When ScZrGa2 [#47] (-2% biaxial strain in the (001) plane) is calculated with MACE-MPA-0 (machine-learned potential), the cell volume per atom is 18.5 Å³ per atom.
We ran PET-MAD-S 1.6 (machine-learned potential) on SrGaAl2Si [#164] and found that its lowest ω_opt(Γ) (< 0 if imaginary) is 35.78 cm⁻¹.
We ran MACE-MPA-0 (machine-learned potential) on HfZrTi2Nb2N6 [#156] (+2.4% biaxial strain in the (0001) plane, other dimensions held) and found that its E_strain is 21.51 meV atom⁻¹ and its direction-averaged in-plane stress σip (positive for tension) is 12.51 GPa.
We ran PET-OMat-S (machine-learned potential) on NaAs [#19] (at 3 GPa) and found that its cell volume per atom is 22.5 Å³ per atom.
When Zn2HgTe3 [#44] is calculated with Stillinger-Weber (force field) (remark: without LO-TO splitting), the highest Γ-point phonon frequency is 271 cm⁻¹.
When WS2 [#194] (+4.5% uniaxial strain along [1-100], other dimensions held) is calculated with PBE+D3(BJ), the E_strain is 24.91 meV atom⁻¹ and the uniaxial normal stress (compression negative) is 9.851 GPa.
As measured, ZrSiO4 (I41/amd) has a volume of 10.90 Å³/atom (diffraction). When ZrSiO4 [#216] is calculated with MACE-MPA-0 (machine-learned potential), the cell volume per atom is 24.1 Å³ per atom.
Experiment gives PbF2 (Fm-3m) a density of 7.68 g/cm³ (cubic) and a = 5.94 Å (β, fluorite). When β-PbF2 (started as fluorite) is calculated with GGA-PBEsol, the crystallographic density Dx is 7.939 g cm⁻³, the average nearest-neighbor distance is 2.554 Å, the unit-cell edge length a is 5.898 Å and the minimum distance from Pb to any other atom is 2.554 Å.
We ran PW91 on Hf2PtNiGe2 [P-4m2] (+2% biaxial strain in the (001) plane, other dimensions held) and found that its computed energy gap is 0.31 eV.
In the lab, unstrained Sr2VO4 (tetragonal, I4/mmm) shows a = 3.834, c = 12.57 Å (polycrystal, powder X-ray diffraction). When alpha-Sr2VO4 [I4/mmm] (-1.5% biaxial strain in the (110) plane) is calculated with r2SCAN meta-GGA, the unit-cell edge length a is 3.792 Å, the unit cell dimension c is 12.54 Å, the crystallographic density Dx is 5.346 g cm⁻³, the average nearest-neighbor distance is 2.079 Å, the shortest V nearest-neighbour distance is 1.896 Å and the distance from V to its farthest first-shell neighbor is 1.985 Å.
As measured, LiCoPO4 (olivine, orthorhombic, Pnma) has a saturation moment per atom of 0.5143 μB (along b, pulsed-field magnetization). When LiCoPO4 [#82] is calculated with rev-vdW-DF2, the net magnetization is 0.43 Bohr magnetons per atom.
When Sc2CrFeO6 [#146] is calculated with rev-vdW-DF2+U (remark: doubtful), the electron effective mass m* is 2.75 m0.